Calculated properties

With PBEsol, we obtain for NiCu₅O₈ (No. 166) a magnetic moment per atom of 0.00 μ_B/atom.
Calculations on Si₂CGe(100) surface (No. 31) (6.6 Å film) with PBEsol yield an EA of 4.47 eV.
With HSE06@PBE, we obtain for Ge₃Si(112̄0) surface (No. 160) (7.9 Å film, hydrogen-capped) an EA of 3.03 eV.
With PW91, we obtain for magnesium oxide(001) surface (No. 225) (6.3 Å film) an EA of 1.82 eV. Experimentally, MgO (Fm-3m) has an electron affinity of 1.2 eV.
With PBEsol, we obtain for MoWTa(100) surface (No. 107) (9.5 Å film) a mean nearest-neighbour distance of 2.649 angstrom, a vertical distance between the film's topmost and bottommost nuclei of 7.991 angstrom and a shortest interatomic distance of 2.523 angstrom.
With LAK, we obtain for ferroelectric sodium nitrite(010) surface (8.1 Å film) an EA of 4.39 eV.
Calculations on sodium bismuth fluoride (No. 166) with PBEsol yield a theoretical bandgap of 4.44 eV.
With MACE-MPA-0 (machine-learned potential), we obtain for selenium-site chlorine (next to 3 Nb) in MoNbSe₄ (No. 187) (1 in 16) (remark: doubtful: it includes the strain energy of another functional's geometry) an energy of substitution of -0.89 eV.
With LAK, we obtain for Ta₆C₂N (No. 149) an electronic density of states near the Fermi level (within about 0.4 eV) of 0.302 states/eV per atom.
With PBE+D3, we obtain for ZnHgTe₂(112̄0) surface (No. 156) (6.7 Å film) (remark: doubtful: it includes the strain energy of another functional's geometry) a surface energy per unit area of 0.29 J m-2.
With PBEsol, we obtain for lithium aluminate(001) surface (No. 92) (9.4 Å film) a surface energy per unit area of 1.73 J m-2.
With HSE06@PBE, we obtain for the (11-20) surface of CdZnSe2 (P3m1) (4.1 Å film) a theoretical minimum direct energy gap of 3.305 eV. In experiments on bulk CdZnSe2 (alloy, F-43m), the band gap is 2.1 eV (experimental value quoted from Adachi's 2009 compilation).
With PBE, we obtain for AlGaP₂(112̄0) surface (No. 156) (5.8 Å film) a surface energy per unit area of 0.78 J m-2.
Calculations on niobium-site hafnium in NbTaVC₃ (No. 156) (1 in 4) with r²SCAN yield a cell length a of 3.122 angstrom, a length of lattice vector c of 7.524 angstrom, a doped-site bond distance d_avg, averaged over the 6 nearest neighbours of 2.253 angstrom and a relative change in volume per atom of 0.915 %.
Calculations on aluminum-site gallium (next to 6 Al and 6 V) in Al₂V₃TiC₂ (No. 156) (1 in 8) with r²SCAN yield an energy of substitution of 0.02 eV.
Calculations on a 2D form of Ga₂SeS (No. 156) (3 layers) with LDA (remark: doubtful) yield a valence band maximum below the vacuum level of 6.00 eV.
Calculations on scandium aluminate (No. 161) with PBE0 yield a theoretical bandgap of 7.50 eV.
Calculations on a neutral selenium interstitial in RuSeTe (No. 31) (24-atom cell, from the pure elements) with PBE yield an E_form of 3.94 eV.
Calculations on tantalum-site niobium in tantalum pentoxide (No. 65) (1 in 8) with PBE (remark: doubtful: it includes the strain energy of another functional's geometry) yield an energy of substitution of 0.73 eV.
Calculations on ScY(112̄0) surface (No. 187) (3.4 Å film) with PBE (remark: doubtful: it includes the strain energy of another functional's geometry) yield a surface energy per unit area of 1.26 J m-2.
With PBEsol, we obtain for Cd₄MgSSe₄(100) surface (No. 44) (8.5 Å film) a mean nearest-neighbour distance of 2.541 angstrom, a vertical distance between the film's topmost and bottommost nuclei of 7.088 angstrom and a shortest interatomic distance of 2.410 angstrom.
Calculations on boron subphosphide (No. 166) with PBE yield a cell length a of 5.993 angstrom, a length of lattice vector c of 11.85 angstrom, a calculated density of 2.590 g cm⁻³, a mean nearest-neighbour distance of 1.769 angstrom and a shortest interatomic distance of 1.740 angstrom. In experiments on it, a = 5.984, c = 11.85 Å (rhombohedral) and the density is 2.597 g/cm³ (boron carbide type, 300 K, X-ray).
Calculations on hafnium-site tantalum in D023 hafnium trialuminide (1 in 10) with LDA yield an energy of substitution of 0.74 eV.
Calculations on a (100)-oriented film of ruthenium diboride (about 7 Å thick, with Co for the outermost Ru) with LDA yield an E_vac − E_F of 5.30 eV.
Calculations on hcp cadmium(101̄0) surface (15.2 Å film) with PBEsol yield a surface energy per unit area of 0.52 J m-2. Experiment gives Cd (phase not stated) a mean surface energy of 0.67 J/m² (573 K).
With PBEsol+U, we obtain for Zn₃S₂Se(010) surface (No. 44) (11.6 Å film) a valence band maximum below the vacuum level of 6.00 eV.
With PBEsol, we obtain for molybdenum-site tungsten in Co₂Mo (No. 141) (under -1.2% of biaxial strain in the (001) plane, 1 in 8) an energy of substitution of -0.07 eV.
Calculations on YSc2Al3N6 (Cm) with MACE-MPA-0 (machine-learned potential) yield a V/N of 11.2 Å3/atom.
Calculations on oxygen-site chlorine (next to 4 Ti) in Ti₃Hf₃N₄O₆ (No. 38) (8.33% Cl) with r2SCAN+D3(BJ) yield a net μ_spin per cell of 1 μB and a maximum site-projected spin moment of 0.424 μB.
Calculations on a 2D form of boron nitride (No. 42) (4 layers) with HSE06@PBE yield a theoretical bandgap of 4.97 eV. In the lab, BN (hexagonal, P63/mmc) shows a band gap of 5.9 eV (monolayer, 298 K, approximate value).
Calculations on the (11-20) surface of Ca2NBr (R-3m) (3.7 Å film) with PBE+D4 yield an EA of 1.84 eV.
With r²SCAN, we obtain for indium-site tin (site 3 of 3) in AlGa₂In₅Sb₈ (No. 38) (20% Sn) a theoretical electronic gap between occupied and empty levels of 0.000 eV.